Simulation summary

r2SCAN+rVV10 gives BiCu3IO8Se2 in Pmmn, No. 59 a hole mass (along a) of 0.75 m_e, a hole mass (along b) of 2.2 m_e and a hole mass (along c) of 5.2 m_e.
r2SCAN meta-GGA predicts that CdF8Hg2Sr in I-4m2, No. 119 has a hole mass (in the ab plane) of 4.8 m_e and a hole mass (along c) of 7.2 m_e.
r2SCAN+U predicts that Fe7O12Zn2 in I41/amd, No. 141 has a hole mass (in the ab plane) of 4.1 m_e.
r2SCAN+U predicts that Cr2TeO6 in P42/mnm has a hole mass (in the ab plane) of 3.8 m_e and a hole mass (along c) of 21 m_e.
r2SCAN+rVV10 predicts that LiO2Sb in P21/c, No. 14 has a hole mass (along b) of 2.4 m_e, a hole mass (along a) of 5.8 m_e and a hole mass (along c) of 12 m_e.
r2SCAN meta-GGA predicts that AgF5Ti in Immm, No. 71 has a hole mass (along c) of 1.1 m_e, a hole mass (along a) of 10 m_e and a hole mass (along b) of 18 m_e.
r2SCAN+rVV10 gives AgCl4Li in C2/c, No. 15 a hole mass (along b) of 0.95 m_e, a hole mass (at 7° from the normal to the ab plane) of 2.8 m_e and a hole mass (at 7° from a) of 7.3 m_e.
r2SCAN+rVV10 gives As4Ca3P2Sr3 in P-62m, No. 189 a hole mass (in the ab plane) of 0.72 m_e and a hole mass (along c) of 0.42 m_e.
r2SCAN meta-GGA gives ZnP2 in Pna21 a hole mass (along a) of 0.38 m_e, a hole mass (along c) of 0.63 m_e and a hole mass (along b) of 0.71 m_e. In experiments on ZnP2 (P21/c), the hole mass is 4.27 m_e (along a, exciton reflectivity and transmission spectra).
r2SCAN+U+rVV10 predicts that TlHg2MnCl8 in P-1 has a hole mass (at 11° from [1−11]) of 5.8 m_e, a hole mass (at 24° from [011]) of 6.5 m_e and a hole mass (at 23° from [10−1]) of 20 m_e.
r2SCAN+U gives Ge4MgO12V2 in P1, No. 1 a hole mass (at 2° from b) of 6.4 m_e.
r2SCAN meta-GGA gives AcAlLi2O4 in I-42m, No. 121 a hole mass (in the ab plane) of 1.0 m_e and a hole mass (along c) of 1.7 m_e.
r2SCAN+rVV10 predicts that CeDy3Rb3Se8 in R-3m, No. 166 has a hole mass (in the ab plane) of 0.73 m_e and a hole mass (along c) of 9.9 m_e.
r2SCAN+U predicts that Rb2MnSnO4 in I-4 has a hole mass (in the ab plane) of 14 m_e and a hole mass (along c) of 5.7 m_e.
r2SCAN meta-GGA predicts that Cs3NaAg2H6 in P-3m1 has a hole mass (in the ab plane) of 1.0 m_e and a hole mass (along c) of 3.4 m_e.
r2SCAN meta-GGA predicts that Cl6Cu2LiPd in P1, No. 1 has a hole mass (at 16° from the normal to the ab plane) of 5.4 m_e, a hole mass (at 14° from [110]) of 6.3 m_e and a hole mass (at 12° from [1−10]) of 15 m_e.
r2SCAN meta-GGA gives BaPdCm2O5 in P4/mbm, No. 127 a hole mass (in the ab plane) of 1.6 m_e.
r2SCAN+rVV10 gives Br5CaCsRb2 in Immm, No. 71 a hole mass (along b) of 0.68 m_e, a hole mass (along a) of 42 m_e and a hole mass (along c) of 45 m_e.
r2SCAN+rVV10 gives C10H14Cl2N2O2Pd in P-1 a hole mass (at 16° from the normal to the ac plane) of 14 m_e, a hole mass (at 18° from c) of 26 m_e and a hole mass (at 12° from a) of 41 m_e.
r2SCAN meta-GGA predicts that Ra3Si6O9N4 in P3 has a hole mass (in the ab plane) of 5.2 m_e and a hole mass (along c) of 10 m_e.
r2SCAN meta-GGA predicts that N2O3Zr3 in Cm, No. 8 has a hole mass (along b) of 0.65 m_e and a hole mass (at 17° from [10−1]) of 2.1 m_e.
r2SCAN meta-GGA predicts that Ag2GeF6 in P21/c has a hole mass (at 3° from c) of 19 m_e, a hole mass (along b) of 26 m_e and a hole mass (at 3° from the normal to the bc plane) of 49 m_e.
r2SCAN+U gives Bi2NiGeO6 in R3 a hole mass (in the ab plane) of 2.9 m_e and a hole mass (along c) of 8.9 m_e.
r2SCAN+rVV10 predicts that Ag2S2SeTe in Cc, No. 9 has a hole mass (along b) of 0.77 m_e, a hole mass (at 2° from [101]) of 1.6 m_e and a hole mass (at 8° from [10−1]) of 2.9 m_e.